Within AM05, AgGaSSe (C2) (C2 order) is found to have a theoretical band gap of 0.48 eV. When AgGaSSe (alloy, I-42d) is measured, the band gap is 2.33 eV (nanostructure, UV-vis absorption edge extrapolation). Al₃NP₂ (P3m1) was studied in HSE06, where its theoretical band gap equals 0.87 eV. Within PBEsol, Ti₃ZrO₈ (Pmm2) (on the lattice of Hf3ZrO8) is found to have a theoretical band gap of 1.79 eV. Within LAK, YLuO₃ (P3m1) (+3% biaxial strain in the (0001) plane, other dimensions held) is found to have a theoretical band gap of 4.51 eV. lithium bromide (Fm3̄m) (on the lattice of LiCl) was studied in LDA, where its theoretical band gap equals 5.82 eV. In experiments on unstrained LiBr (NaCl structure, Fm-3m), the band gap is 7.6 eV. lead hafnate (Pnma) was studied in WC, where its theoretical band gap equals 2.64 eV. In the lab, PbHfO3 (perovskite, Pbam) shows a band gap of 3.4 eV (optical measurement). Within PW91, a two-dimensional structure of germanium monoselenide (+0.8% biaxial strain in its plane) is found to have a theoretical band gap of 1.19 eV. Within HSEsol, Hf₂ZrSiO₈ (I4̄m2) is found to have a theoretical band gap of 5.73 eV. Hf₂Ag (I4/mmm) (+3% biaxial strain in the (001) plane) was studied in LDA, where its theoretical band gap equals 0.00 eV. A sheet of ScBiSb2Te6 (+0.5% biaxial strain in its plane) was studied in r2SCAN, where its theoretical band gap equals 1.01 eV. HfTiZr2O8 (P-42m) (+3% uniaxial strain along [001], other dimensions held) was studied in HSE06, where its theoretical band gap equals 4.96 eV. Within PBE, TiGe₂O₆ (C2) (on the lattice of TiSi2O6) is found to have a theoretical band gap of 4.24 eV. CrSb2 (Pnnm) was studied in vdW-DF-C09 (remark: not the ground state), where its theoretical band gap equals 0.00 eV. When it is measured, the band gap is 0.07 eV (marcasite). bismuth monoselenide (P6₃/mmc) was studied in PBEsol, where its theoretical band gap equals 0.00 eV. Ge2SSe (P21/m) (+1.5% uniaxial strain along [010]) was studied in HSE06@PBE (remark: doubtful: the step to a band edge, which was taken from another method's bands, may not hold here), where its theoretical band gap equals 1.39 eV. In experiments on unstrained Ge2SSe (alloy, Pnma), the band gap is 1.28 eV (optical absorption). Within r2SCAN, Zr3TiO8 (Pmm2) is found to have a theoretical band gap of 3.12 eV.